First-principles data

the neptunium fluoride NpF4 (No. 141) was studied in SevenNet-0 (machine-learned potential) (remark: doubtful: it relaxed to a cell whose proportions differ from the given one's by over 8%), where its bulk modulus equals 34 GPa.

CdZnO2 (I41/amd) was studied in SevenNet-l3i5 (machine-learned potential), where its energy of formation equals -1.12 eV per atom.

Ti5C4N (No. 71) was studied in DFT (PBEsol), where its energy of formation equals -1.15 eV per atom.

ZrPd intermetallic (No. 129) was studied in PET-MAD-S 1.6 (machine-learned potential), where its elastic constant C44 equals 47.17 GPa, its Poisson's ratio (Hill average) equals 0.331, its longitudinal speed of sound in a polycrystal equals 4.078 km/s, its transverse speed of sound in a polycrystal equals 2.050 km/s and its elastic Debye temperature equals 256.8 K.

Within DFT (PBEsol), ordered ScHf0.5Zr1.5Zn3 (No. 107) ((001)-plane biaxial strain: -1%) is found to have a density of states within about 0.4 eV of the Fermi level of 0.747 states/eV per atom, an energy relative to the unstrained cell of 0.527 meV/atom and a mean in-plane stress, positive in tension of -0.652 GPa.

Within DFT (PBEsol), the strontium nitride Sr3N2 (No. 12) is found to have a volume of 20.8 Å³ per atom.

Be8CoIrAl2 intermetallic (No. 115) was studied in r2SCAN meta-GGA, where its lattice constant a equals 4.260 Å, its lattice constant c equals 12.04 Å, its density equals 5.736 g/cm³, its mean distance to the nearest neighbour equals 2.231 Å, its shortest distance from Al to its first shell of neighbours equals 2.456 Å and its longest distance from Al to its first shell of neighbours equals 2.638 Å.

the mercury selenide HgSe (No. 194) was studied in DFT (PBEsol), where its density of states within about 0.2 eV of the Fermi level equals 0.406 states/eV per atom and its mean Fermi velocity equals 2.568 10⁵ m/s.

LaZnSb (P63/mmc) was studied in sX-LDA, where its calculated band gap equals 0.00 eV.

Within HSE06 hybrid DFT, ZrAu8 intermetallic (No. 139) (remark: doubtful: it includes the strain energy of another functional's geometry) is found to have an energy of formation of -0.16 eV per atom.

As measured, unstrained TiRuSi (Ima2) has a volume of 14.16 Å³/atom (diffraction). the titanium ruthenium silicide TiRuSi (No. 62) ((001)-plane biaxial strain: -3%) was studied in r2SCAN meta-GGA, where its volume equals 14.1 Å³ per atom.

Within DFT-LDA, MnCu2SiS3Se (No. 8) (2.5 GPa) is found to have a largest spin moment on one atom of 4.073 μB.

MnPt15 intermetallic (No. 221) was studied in DFT (PBEsol), where its volume equals 15.1 Å³ per atom.

HgMn2S2Te (No. 44) was studied in DFT (PBEsol) (remark: not the ground state), where its net moment equals 1.65 μB per atom.

the calcium manganese fluoride CaMnF6 (No. 12) was studied in PET-OMat-S+D3(BJ) (machine-learned potential), where its lowest optical phonon at the zone centre (negative if imaginary) equals 35.06 cm⁻¹.

PdGeO3 (C2/m) was studied in ωB97X, where its onset of strong absorption (10 per μm) equals 8.157 eV, its reflectance at 589 nm equals 7.738 %, its refractive index at 589 nm equals 1.771, its extinction coefficient at 589 nm equals 0.000, its refractive index at 193 nm equals 1.912 and its extinction coefficient at 193 nm equals 0.000.

C18H14O2Se2 (No. 2) was studied in rVV10 (remark: doubtful), where its hole mass (harmonic mean over directions) equals 1.477 m_e.

ordered TiMoS0.5Se3.5 (No. 156) was studied in SCAN, where its density of states within about 0.4 eV of the Fermi level equals 0.256 states/eV per atom.

Sr2Bi2O2Se3 (C2/m) (at 2 GPa) was studied in r2SCAN meta-GGA, where its calculated band gap equals 1.40 eV.

the copper manganese titanium sulfide Cu2MnTiS4 (No. 42) (with the lattice vectors of Cu2MnZrS4) was studied in DFT (PBEsol), where its transverse speed of sound in a polycrystal equals 2.306 km/s and its elastic Debye temperature equals 287.6 K.

Within r²SCAN+D4, AlGa4B3N8 (No. 25) is found to have a calculated smallest direct gap of 3.314 eV.

MnAu2Sn (Fm-3m) (+1.5% uniaxial strain along [111]) was studied in DFT-LDA, where its net moment equals 1.01 μB per atom.

Measurements on As (R-3m) find a volume of 21.30 Å³/atom (4 K, diffraction). Within r²SCAN+D3(BJ), As (No. 74) is found to have a volume of 21.2 Å³ per atom.

Within WC, In2Ru intermetallic (No. 123) (remark: doubtful: it includes the strain energy of another functional's geometry) is found to have an energy of formation of -0.04 eV per atom.

Within rVV10, CH3I (P21/c) is found to have a mean distance from the I site to its first shell of neighbours of 2.177 Å.

In the lab, NaC9H7O7 (P-1) shows a = 7.053, b = 7.124, c = 10.566 Å (single crystal, 296 K, single-crystal X-ray diffraction, on the paper's own axes). NaC9H7O7 (No. 2) (-0.5% [001] uniaxial strain) was studied in r2SCAN meta-GGA (remark: doubtful: two programs disagree under PBEsol), where its lattice constant a equals 7.084 Å, its lattice constant b equals 7.083 Å and its longest distance from O to its first shell of neighbours equals 1.475 Å.

Within GW (G0W0 from LDA), SbSeBr (P63mc) is found to have a calculated smallest direct gap of 1.357 eV.

AlGa2B2N5 (No. 44) (strained +1.8% in shear between [010] and [001]) was studied in MACE-MPA-0+D3(BJ) (machine-learned potential), where its energy relative to the unstrained cell equals 1.650 meV/atom and its shear stress equals 3.379 GPa.

Within TPSS, ordered TaW0.5Mo0.5N2 (No. 156) is found to have a density of states within about 0.2 eV of the Fermi level of 0.305 states/eV per atom.

the yttrium lutetium arsenide YLu2As3 (No. 139) was studied in SevenNet-l3i5 (machine-learned potential), where its volume equals 23.8 Å³ per atom.

ordered In0.75Ga0.25Se (No. 156) was studied in HSE06 hybrid DFT, where its calculated band gap equals 0.97 eV.

V3Re3Sb2 (R32) was studied in r2SCAN meta-GGA, where its density of states within about 0.2 eV of the Fermi level equals 0.703 states/eV per atom.